DFT results

Crystal & Symmetry & System & Functional & Volume [A^3/atom] & measured \\
\hline
Br$_6$InTi & R$\bar{3}$ & - & HSE & 29.4 & - \\
Hg7S2Te5 & R3m & at 2 GPa & BEEF-vdW & 33.4 & - \\
ordered Sn$_{0.5}$Si$_{0.125}$Ge$_{0.375}$ & R3m & -1.5% uniaxial deformation along [0001] & GFN1-xTB (tight binding) & 28.1 & - \\
C$_4$Cl$_4$S$_3$ & P$\bar{1}$ & under 2 GPa pressure & PET-OMAD-S+D3(BJ) (machine-learned potential) & 17.1 & C4Cl4S3 (P-1) at ambient pressure: volume 21.18 Å³/atom (180 K, diffraction) \\
Ge$_{12}$PbSn$_3$ & P3m1 & +0.5% uniaxial deformation along [11$\bar{2}$0] & PET-OMat-S (machine-learned potential) & 27.5 & - \\
Li2YScTe4 & Imma & - & GGA-PBEsol & 26.2 & - \\
epsilon-NTi$_2$ & - & -1.5% uniaxial deformation along [001] & PET-OMat-S (machine-learned potential) & 12.4 & unstrained NTi2 (P42/mnm): volume 12.37 Å³/atom (diffraction) \\
AsMnOSc & P4/nmm & FM configuration & GGA-PBEsol & 13.7 & - \\
CaNi2As2 & P4/nmm & - & GGA-PBEsol & 15.9 & - \\
AgIn$_3$Ir$_2$Y$_3$ & P$\bar{6}$2m & under 4 GPa pressure & revTPSS & 20.5 & - \\
ordered YSc$_{0.5}$Al$_{0.5}$N$_2$ & C2/m & - & GGA-PBEsol & 12.1 & - \\
MgZnS2 & P1 & Cm order & GGA-PBEsol & 20.8 & - \\
MgZn3Se4 & C2/m & - & HSE & 19.6 & - \\
LaRuZn4 & F-43m & - & GGA-PBEsol & 16.3 & - \\
As$_2$Hf$_2$PdRu & I$\bar{4}$2d & - & r²SCAN & 18.6 & - \\
LiS & Fm$\bar{3}$m & - & r²SCAN & 15.6 & - \\
Ga3Al3Sb2PAs3 & Cm & -3% uniaxial strain along [100] & r²SCAN & 23.9 & - \\
Ca$_2$Ga$_3$PdPt$_2$Y & Amm2 & under 3 GPa pressure & GGA-PBEsol & 18.7 & - \\
SrTaNO2 & Ima2 & -3% biaxial strain in the (001) plane & SevenNet-l3i5 (machine-learned potential) & 13.0 & - \\
Mn3Si & Pm-3n & spins ferromagnetic & GGA-PBEsol & 10.7 & Mn3Si (Fm-3m): volume 11.71 Å³/atom (diffraction) \\
O$_7$Y$_5$ & C2/m & +1.5% uniaxial deformation along [010] & r²SCAN & 13.8 & - \\
CdO$_6$Sc$_2$Sn & R3 & +1% uniaxial deformation along [0001] & r²SCAN & 12.5 & - \\
AlC$_2$Cr$_2$Ti & P6$_3$/mmc & - & PET-OMat-S (machine-learned potential) & 11.0 & - \\
Ag$_4$O$_5$W & I4/m & (001)-plane biaxial strain: -2% & GGA-PBEsol & 12.9 & - \\
BiNbO$_4$ & Cmc2$_1$ & (001)-plane biaxial strain: -1.5% & MACE-MPA-0 (machine-learned potential) & 14.3 & unstrained BiNbO4 (P-1): volume 13.55 Å³/atom (diffraction) \\
AlBiHfPt$_2$Zr & I$\bar{4}$ & -1% uniaxial deformation along [001] & PET-OMAD-S+D3(BJ) (machine-learned potential) & 20.2 & - \\
Al$_2$WZr$_2$ & P4/mbm & - & HSE12s & 18.4 & - \\
Pt$_6$SnTa & P4/mmm & (001)-plane biaxial strain: -1.5% & r²SCAN & 15.8 & - \\
Mo$_2$Ta$_2$W$_3$ & R$\bar{3}$m & - & SCAN & 16.0 & - \\
Co$_2$NiPd$_6$ & Fmmm & (001)-plane biaxial strain: +0.75% & GGA-PBEsol & 13.4 & - \\
InGa3Al4N8 & R3m & - & HSE & 11.4 & - \\
B$_2$CaPt$_6$ & P6/mmm & - & r²SCAN & 16.3 & - \\